When MoHfN (P3m1) is calculated with DFT-PBEsol, the cell volume per atom is 13.5 Å³/atom.
In experiments on Re (P63/mmc), the volume is 14.71 Å³/atom (diffraction). We ran DFT-PBEsol on body-centered cubic Re and found that its cell volume per atom is 14.7 Å³/atom.
In experiments on unstrained Si (Fd-3m), the volume is 20.02 Å³/atom (298 K, diffraction). When hexagonal diamond Si (P63/mmc) (+1.6% uniaxial strain along [11-20]) is calculated with GFN1-xTB (tight binding), the cell volume per atom is 22.2 Å³/atom.
We ran DFT-PBEsol on AlGa2As3 (I-4m2) and found that its cell volume per atom is 22.8 Å³/atom.
When Ga2NP (Pmc21) is calculated with DFT-PBE, the cell volume per atom is 16.0 Å³/atom.
When In2Sn (Fm-3m) is calculated with MACE-MPA-0 (machine-learned potential), the cell volume per atom is 32.4 Å³/atom.
Experimentally, unstrained In (I4/mmm) has a volume of 25.49 Å³/atom (diffraction). We ran PET-OMAD-S (machine-learned potential) on In (I4/mmm) (+0.5% biaxial strain in the (110) plane) and found that its cell volume per atom is 25.6 Å³/atom.
When Mo3W5 (R32) is calculated with AM05, the cell volume per atom is 15.8 Å³/atom.
We ran MACE-MPA-0 (machine-learned potential) on ZnCS3 (R-3c) and found that its cell volume per atom is 17.7 Å³/atom.
As measured, Ir (Fm-3m) has a volume of 14.15 Å³/atom (diffraction). We ran DFT-PBE on fcc Ir and found that its cell volume per atom is 14.5 Å³/atom.
Experimentally, Be (P63/mmc) has a volume of 8.11 Å³/atom (diffraction). When Be (P63/mmc) is calculated with DFT-PBEsol, the cell volume per atom is 7.9 Å³/atom.
We ran DFT-PBEsol on HgPbO2 (R-3m) and found that its cell volume per atom is 20.4 Å³/atom.
When ZnS (P63mc) is measured, the volume is 19.81 Å³/atom (diffraction). When wurtzite ZnS (P63mc) is calculated with revPBE+D3(BJ), the cell volume per atom is 19.7 Å³/atom.
We ran DFT (LDA) on antiperovskite Sr3NBi and found that its cell volume per atom is 26.8 Å³/atom.
When PtRu2 (P-3m1) is calculated with r2SCAN+rVV10, the cell volume per atom is 14.1 Å³/atom.
Experiment gives unstrained In2Au (Fm-3m) a volume of 22.91 Å³/atom (diffraction). When fluorite-type In2Au (+1% biaxial strain in the (111) plane) is calculated with DFT-PBEsol, the cell volume per atom is 23.6 Å³/atom.